Simulation summary

SrBa2F6 [P-3m1], +3.38% shear strain between [0001] and [11-20] by r2SCAN meta-GGA → conduction-band effective mass 0.51 mₑ
MgCuPCl [Pmm2, #25], -0.75% uniaxial strain along [100] by SevenNet-0 (machine-learned potential) → elastic strain energy 0.096 meV per atom, uniaxial stress (tension positive) -0.201 GPa
Ga3AlP4 [Amm2], +1.5% biaxial strain in the (001) plane by GGA-PBEsol → softest optical mode frequency at q = 0 (negative if unstable) 73.78 cm-1, average ε$_∞$ 10.17, polarization-averaged long-wavelength refractive index 3.189
AuCuIn2Sn6 [C2] by PET-OMat-S (machine-learned potential) → polycrystalline shear modulus in the Voigt-Reuss-Hill approximation 13.29 GPa, VRH-averaged elastic modulus E 36.48 GPa, Poisson's ratio (Voigt–Reuss–Hill average) 0.372, v$_L$ (polycrystal) 2.877 km s⁻¹, shear sound speed (polycrystalline) 1.298 km s⁻¹, θ$_D$^el 148.4 K
AlBAs$_2$ [C2/m, #12] by rev-vdW-DF2 → mean first-shell distance ⟨R⟩ for the As site 2.118 Å
Ni$_2$AlO$_4$ [Fd-3m, #227] by GGA-PBEsol → V/N 9.3 Å^3/atom
InGa$_2$Bi$_3$ [P3m1, #156], +1.5% biaxial strain in the (10-10) plane by GGA-PBE → V/N 36.3 Å^3/atom
Bi$_2$Te$_3$, nanosheet by SCAN → IP 5.54 eV
CuPt-ordered In$_{0.5}$Ga$_{0.5}$P [R3m, #160] by HSE06@PBE → calculated minimum vertical band gap 1.478 eV; vs experiment: band gap 1.85 eV (CuPt-ordered, 298 K, ordered alloy, smallest gap observed)
Ge$_3$N$_4$ [I-43d, #220] by HSE06 hybrid DFT → calculated minimum vertical band gap 3.000 eV
CuGaW$_2$O$_8$ [P2, #3], +0.5% biaxial strain in the (010) plane by GGA-PBE → length of lattice vector a 4.692 Å, unit cell dimension b 5.700 Å, c-axis length 5.017 Å, theoretical density 7.786 g/cc, avg. NN distance r$_{NN}$ 1.905 Å, min. Ga–1NN distance 1.996 Å
Ga$_3$Al$_3$P$_5$As [Pmm2, #25], +1% uniaxial strain along [100] by PBE+D3(BJ) → hole effective mass (harmonic mean over directions) 0.265 mₑ
ZnAl$_2$SiO$_6$ [P4/mmm, #123] by SevenNet-0 (machine-learned potential) → V/N 9.7 Å^3/atom
Ta$_3$VO$_{10}$ [Pm, #6], +1% biaxial strain in the (001) plane by PBE0 → calculated minimum vertical band gap 3.715 eV
Sc$_3$AlO$_6$ [Cm, #8] by GGA-PBE → formation enthalpy -3.30 eV atom⁻¹
LaAuTi$_2$O$_6$ [P4/mmm, #123], on the lattice of LaAgTi2O6 by HSE03 → calculated minimum vertical band gap 2.972 eV
PbSiGe$_2$ [P3m1, #156] by PET-OMat-S (machine-learned potential) (remark: without LO-TO splitting) → maximum zone-center phonon frequency (no LO-TO splitting) 342 cm-1
NiFe [R-3m] by PW91 → magnetic moment 1.60 μB per atom; vs experiment: Fe0.5Ni0.5 (alloy, Fm-3m): saturation moment per atom 1.56 μB (single crystal, 300 K, disordered, volume magnetization)
Cd4S3Se [P3m1], -1% biaxial strain in the (0001) plane by GGA-PBE (remark: doubtful) → average ε$_∞$ 6.611, polarization-averaged long-wavelength refractive index 2.571; vs experiment: CdSe0.25S0.75 (alloy, P63mc): refractive index 2.32 (film, transmission)
rock-salt LaN by GGA-PBE → V/N 18.7 Å^3/atom; vs experiment: volume 18.30 Å³/atom (diffraction)
CdSc$_2$S$_4$ [Aem2, #39] by DFT-LDA → conduction-band effective mass 1.25 mₑ
ordered InP$_{0.2}$As$_{0.4}$Sb$_{0.4}$ [R3m, #160] by PET-OMat-S (machine-learned potential) → V/N 31.7 Å^3/atom
ordered CuIn$_{0.5}$Ga$_{0.5}$O$_2$ [C2/m, #12] by r2SCAN meta-GGA → min. In–1NN distance 2.152 Å, distance from In to its farthest first-shell neighbor 2.177 Å
Ba$_2$SnTiO$_6$ [Amm2, #38], +1.5% uniaxial strain along [001] by PET-OMAD-S (machine-learned potential) → elastic strain energy 1.752 meV per atom, uniaxial stress (tension positive) 2.723 GPa